DFT results

formula  space group  case  functional  remark  result  measured
magnesium orthosilicate  Fd-3m  (001)-plane biaxial strain: -2.4%  optB88-vdW  -  E_strain 12.53 meV atom⁻¹; average of the two in-plane principal stresses (tension taken as positive) -9.542 GPa  -
LN-type zinc metatitanate  -  -  DFT-r2SCAN  -  ΔE (vs. R-3 phase) 26.11 meV atom⁻¹  -
1T-platinum disulfide  -  (10-10)-plane biaxial strain: +3%  DFT (LDA)  -  frequency of the lowest Γ-point optical mode (negative values denote imaginary frequencies) 286.1 cm^-1  -
In3Ga3SSe5  Cm  -  HSE06+D3(BJ)  -  calculated band gap 1.5 eV  -
MgSn5  Cmmm  -  DFT-PBEsol  -  frequency of the lowest Γ-point optical mode (negative values denote imaginary frequencies) 19.78 cm^-1  -
AgZnInS3  Cm  -  DFT-r2SCAN  -  mean atomic volume 23 Å^3/atom  -
Pb3GeO8  R-3  -  DFT-r2SCAN  -  mean atomic volume 12 Å^3/atom  -
Mg4GeSe5  I4/m  +0.5% biaxial strain in the (001) plane  DFT-r2SCAN  -  mean atomic volume 21 Å^3/atom  -
indium  Cmcm  -  LDA (VWN)  doubtful  mean magnitude of the group velocity on the Fermi surface 13.31 10⁵ m/s  -
GaAl6As7  R3m  -  GW (G₀W₀@PBE)  -  calculated E_g^dir 2.236 eV  -
Cs2TlInTe2  Pm  -  PET-OMat-S (machine-learned potential)  -  mean atomic volume 48 Å^3/atom  -
PtCuGa4  P4/mmm  -  PET-OMat-S (machine-learned potential)  -  bulk modulus B 84 GPa  -
LaYGaSn  Amm2  -  MACE-MPA-0 (machine-learned potential)  without LO-TO splitting  highest Γ-point phonon frequency 153 cm^-1  -
K2RbSc3S6  Cm  -  DFT-r2SCAN  without LO-TO splitting  highest Γ-point phonon frequency 338 cm^-1  -
La3LuNa4O4  I4mm  -  r2SCAN+D3(BJ)  -  density of electronic states g(E) within roughly 0.4 eV on either side of the Fermi level 0.395 states/eV per atom  -
Cu2SnGeP4  I-4  -  PET-OMAD-S (machine-learned potential)  -  c44 28.86 GPa; Poisson's ratio ν_H in the Hill approximation 0.389; longitudinal sound velocity v_l (polycrystalline) 4.863 km/s; transverse sound velocity v_t of the polycrystalline aggregate 2.072 km/s; elastic-constant Debye temperature T_D 259.1 K  -
Cu2ZnPbSe4  I-4  -  DFT-PBEsol  -  frequency of the lowest Γ-point optical mode (negative values denote imaginary frequencies) 55.71 cm^-1  -
Pd3AgCu2  P-3m1  -  MACE-MPA-0 (machine-learned potential)  -  frequency of the lowest Γ-point optical mode (negative values denote imaginary frequencies) 46.34 cm^-1  -
Ba2Zn2AsSbF2  P4mm  uniaxial strain ∥ [100]: -1.5%, transverse dimensions constant  DFT-HSE06  -  calculated band gap 0.5 eV  -
ScBiS  P4/nmm  -  DFT (LDA)  -  ΔH_f -1.1 eV/atom  -
delta-tungsten mononitride  P-6m2  (10-10)-plane biaxial strain: +2%  DFT-HSE06  -  mean atomic volume 10 Å^3/atom  unstrained WN (P-6m2): volume = 10.23 Å³/atom (diffraction)
YWN3  Pm  -  AM05  -  calculated band gap 0.6 eV  -
Pd3Rh  Pm-3m  on the lattice of Pd3Ag  LDA+SOC  doubtful  mean magnitude of the group velocity on the Fermi surface 2.365 10⁵ m/s  -
L21 Co2FeAl  -  -  DFT-r2SCAN  -  a-axis lattice constant 5.659 Å; ρ 7.356 g cm⁻³; mean nearest-neighbour distance 2.450 Å; shortest center-to-vertex distance in the Al coordination polyhedron 2.450 Å; maximum first-shell bond length around aluminum 2.450 Å  a = 5.73 Å (polycrystal, X-ray diffraction)
YIn  Pm-3m  constrained to the YAg lattice  DFT-PBEsol  -  density of electronic states g(E) within roughly 0.2 eV on either side of the Fermi level 0.386 states/eV per atom; mean magnitude of the group velocity on the Fermi surface 3.631 10⁵ m/s; isotropically averaged Drude plasma energy 3.130 eV; product of resistivity and electron mean free path, averaged over directions 29.70 10⁻¹⁶ Ω m²  -
Si4C3Ge  Pmm2  external pressure of 12 GPa  SevenNet-0 (machine-learned potential)  without LO-TO splitting  highest Γ-point phonon frequency 762 cm^-1  -
MnFeGa  I4mm  -  OFR2  -  total magnetic moment per atom 1.3 μB/atom  -
chlorogermane  Cmc21  -  rVV10  -  mean atomic volume 15 Å^3/atom  -
RbZn4P3  R-3m  -  PBEsol+U  -  calculated E_g^dir 0.746 eV  -
TaIr2Ga  I4/mmm  -  RPA@r2SCAN  -  ΔH_f -0.6 eV/atom  -
HfMoSe3Te  P3m1  -  TM  doubtful: it includes the strain energy of another functional's geometry  ΔH_f -0.8 eV/atom  -
NbNi3Al4  Pm  -  DFT-PBEsol  -  ΔH_f -0.4 eV/atom  -